| crystal | space group | system | experiment | theory | remark | cell volume per atom [Å³/atom] |
|---|---|---|---|---|---|---|
| hexagonal ZnTe | #186 | uniaxial strain ε = -1% along [0001] | unstrained ZnTe (P63mc): volume = 27.59 Å³/atom (diffraction) | PBE | - | 30.5 |
| SiTiN2 | #166 | at 15 gigapascals | - | PBEsol | - | 8.1 |
| fcc Cu | - | at 3 gigapascals | Cu (Fm-3m) at ambient pressure: volume = 11.81 Å³/atom (diffraction) | LDA | - | 10.7 |
| Ni2GaBi | #26 | - | - | LDA | - | 15.5 |
| GeSc2Se2Te2 | Imm2 | -2.4% uniaxial strain along [001] | - | PBE | - | 26.2 |
| L10 NiFe | #123 | initial space group P4/mmm | volume = 11.49 Å³/atom (diffraction) | PBE | - | 11.3 |
| marcasite-type RuAs2 | Pnnm | -1.5% uniaxial strain along [010] | unstrained RuAs2 (Pnnm): volume = 16.61 Å³/atom (diffraction) | PBE | - | 17.2 |
| InGa3O6 | #146 | +2% equibiaxial strain in (0001) | - | GFN1-xTB (tight binding) | - | 11.3 |
| CSi3 | P-4m2 | - | - | r²SCAN | - | 14.7 |
| Ti4VCN4 | #160 | - | - | PBE | - | 9.5 |
| RuIr | #187 | +0.5% equibiaxial strain in (10-10) | - | PBEsol | - | 13.8 |
| Ba2BiTaO6 | #87 | - | - | PBE | - | 16.2 |
| LaNi2Ge2 | #139 | at 8 gigapascals | - | LDA | - | 15.6 |
| MnS | #194 | at 20 gigapascals | MnS (F-43m) at ambient pressure: volume = 21.95 Å³/atom (diffraction) | PBE | - | 11.9 |
| SrSnBr4 | P4/nmm | - | - | r²SCAN+rVV10 | - | 31.1 |
| Ga5As3Sb2 | #160 | +1% equibiaxial strain in (0001) | - | PBE | - | 26.7 |
| WMoSi4 | #12 | -2% equibiaxial strain in (001) | - | PET-OMAD-S (machine-learned potential) | - | 12.9 |
| PdAu3 | P-6m2 | - | - | PBEsol | doubtful | 16.4 |
| BaPbZr2O6 | #123 | uniaxial strain ε = -1.6% along [001] | - | PET-OMAD-S (machine-learned potential) | - | 14.3 |
| CsGeI2Br | #47 | - | - | r²SCAN | - | 39.4 |
| InGaSb2 | #8 | - | - | PBE | - | 26.1 |
| RuCo3Si8 | #166 | +1.2% equibiaxial strain in (0001) | - | SevenNet-0 (machine-learned potential) | - | 13.5 |
| RbMnInF6 | #74 | - | - | PBE+U | - | 19.0 |
| ZrCrCo2 | #186 | - | - | PBE | - | 13.7 |
| simple cubic Sb | - | Pm-3m starting model | volume = 31.55 Å³/atom (diffraction) | rev-vdW-DF2 | - | 29.8 |
| ZrN | P63/mmc | - | ZrN (Fm-3m): volume = 11.99 Å³/atom (diffraction) | MACE-MPA-0 (machine-learned potential) | - | 12.3 |
| Zn5S2Se2Te | R3m | +2.4% biaxial strain in the (10-10) plane | - | PET-MAD-S 1.6 (machine-learned potential) | - | 23.2 |
| SnS2 | I-42d | - | - | SevenNet-0 (machine-learned potential) | - | 30.7 |
| Cd4ZnTe5 | #44 | -3% equibiaxial strain in (001) | - | r²SCAN | - | 33.0 |
| Mn3RhN | #221 | at 12 gigapascals | - | PBE | - | 10.3 |
| YGa3N4 | #7 | - | - | PET-OMat-S (machine-learned potential) | - | 13.2 |
| fluorite-type Al2Cu | - | -0.5% equibiaxial strain in (111) | unstrained Al2Cu (I4/mcm): volume = 14.96 Å³/atom (diffraction) | LDA | - | 15.1 |